Computed values

As measured, TaNO (C2/m) has a volume of 13.51 Å³/atom (diffraction). With WC, we obtain for gamma-TaNO an average volume per atom of 13 A^3/atom.